Simulation summary

We ran HSE12s+SOC on the (0 1 0) surface plane of ordered Ta0.5Nb0.5Mo in Cmm2, No. 35 (film thickness 11.4 Å) and found that its E_vac − E_F is 4.70 eV.
We ran PBEsol on Sm3YRh4 in Im-3m and found that its formation energy is -0.51 eV atom⁻¹.
We ran r2SCAN on In1 Pd1 Ti6 in Pm-3, No. 200 and found that its a is 5.133 Å.
We ran HSE06 on the (0 1 0) surface plane of Se2 Te1 Zn3 in Cc, No. 9 (film thickness 6.1 Å) and found that its avg. NN distance r_NN is 2.448 Å, its z_max − z_min of the slab's atomic positions is 4.685 Å and its smallest interatomic separation is 2.397 Å.
When the (1 0 1) surface plane of Mg2 Pd1 in I4/mcm, No. 140 (film thickness 8.4 Å) is calculated with r2SCAN, the density of states N(E) averaged over approximately E_F ± 0.2 eV is 0.358 states/eV per atom.
We ran PBEsol on Na2Li2MgZnTe4 in Cm (remark: doubtful) and found that its average ε_∞ is 6.215 and its long-wavelength index of refraction (isotropic average) is 2.493.
When ordered Cd0.5Hg0.25Zn0.25S in Pm, No. 6 is calculated with r2SCAN, the a is 6.678 Å, the cell parameter along the b axis is 4.058 Å, the c-axis length is 7.071 Å and the β (conventional cell) is 90.16 °.
When vanadium at the Zr position in Hf2 S3 Se3 Zr1 in R3, No. 146 (1 of 4 replaced) is calculated with HSE06 (remark: doubtful), the calculated maximum gap around the Fermi energy is 0.871 eV.
When the (1 0 0) surface plane of Ag2 Cd1 S4 Si1 in I-42m, No. 121 (film thickness 11.0 Å) is calculated with SCAN+rVV10, the electron affinity χ is 5.01 eV.
When Mo at the Cu position (site 1 of 2) in Cu3 Sb1 Se4 in I-42m, No. 121 (6.67% Mo substitution) is calculated with PBEsol, the density of states N(E) averaged over approximately E_F ± 0.4 eV is 0.401 states/eV per atom.
When In at the Zn position in Al1 Cu1 Pd1 Zn1 in P4mm, No. 99 (1 of 8 replaced) is calculated with r²SCAN-L, the density of states N(E) averaged over approximately E_F ± 0.4 eV is 0.277 states/eV per atom.
When the (1 0 0) surface plane of B2 Fe2 La3 N3 in I4/mmm, No. 139 (film thickness 5.5 Å) is calculated with r2SCAN, the density of states N(E) averaged over approximately E_F ± 0.2 eV is 0.363 states/eV per atom, the spin polarization near E_F is 4.85 % and the maximum atom-resolved spin moment is 2.775 μB.
Experimentally, bulk ZnSnO3 (R-3) has an optical gap of 3.7 eV (at an unstated temperature, by optical absorption). When the (0001) surface of ilmenite-type ZnSnO3 in R-3 (4.7 Å film) is calculated with HSE06@PBE, the calculated VBM–CBM gap is 4.20 eV.
When Al4 Ni1 Sc2 Si2 in I4/mmm, No. 139 is calculated with LDA, the calculated VBM–CBM gap is 0.00 eV.
We ran r2SCAN on ordered Mg0.6Cd0.2Hg0.2Se0.2Te0.8 in P1, No. 1 and found that its transverse sound velocity v_t of the polycrystalline aggregate is 1.710 km s⁻¹ and its Debye temperature derived from elastic moduli is 178.7 K.
When Cd substituting for Sr (8-fold site) in SrHfO3 in Cmcm (1 in 8) is calculated with PBEsol, the a is 8.044 Å, the cell parameter along the b axis is 8.159 Å and the c-axis length is 8.165 Å.
We ran PBEsol on I at the Cl position (12-fold site) in Ba2 Cl6 Sr1 in P-62m, No. 189 (1 of 36 replaced) and found that its calculated maximum gap around the Fermi energy is 3.655 eV and its calculated energy of the lowest unoccupied state relative to the highest occupied state is 3.655 eV.
When a neutral missing Cu atom in Au2 Cu3 in R-3m, No. 166 (35-site supercell, μ_Cu at the Cu-rich limit) is calculated with MACE-MPA-0 (machine-learned potential), the ΔE_f is 0.39 eV.
When Ca1 Pd12 in P6/mmm, No. 191 is calculated with N12, the density of states N(E) averaged over approximately E_F ± 0.4 eV is 1.437 states/eV per atom.
When a neutral missing Al atom (site 2 of 3) in Al4 Ba2 Ga3 Zn1 in P-4m2, No. 115 (30-atom supercell, referenced to the pure elements) is calculated with PET-OMAD-S (machine-learned potential), the ΔE_f is 1.03 eV.
When Al at the Si position in Si1 Ti3 in Cmcm, No. 63 (1 of 8 replaced) is calculated with HSE06, the density of states N(E) averaged over approximately E_F ± 0.4 eV is 0.589 states/eV per atom.
We ran PBEsol+D3(BJ) on Al2 As2 Sr1 in P6_3/mmc, No. 194 (remark: doubtful: it includes the strain energy of another functional's geometry) and found that its formation energy is -0.68 eV atom⁻¹.
When the (110) surface of Ag4Cu in P4/mmm (4.0 Å film) is calculated with r2SCAN, the E_vac − E_F is 4.24 eV.
We ran r²SCAN+D3(BJ) on In1 S2 Te1 in R-3m, No. 166 and found that its formation energy is -0.46 eV atom⁻¹.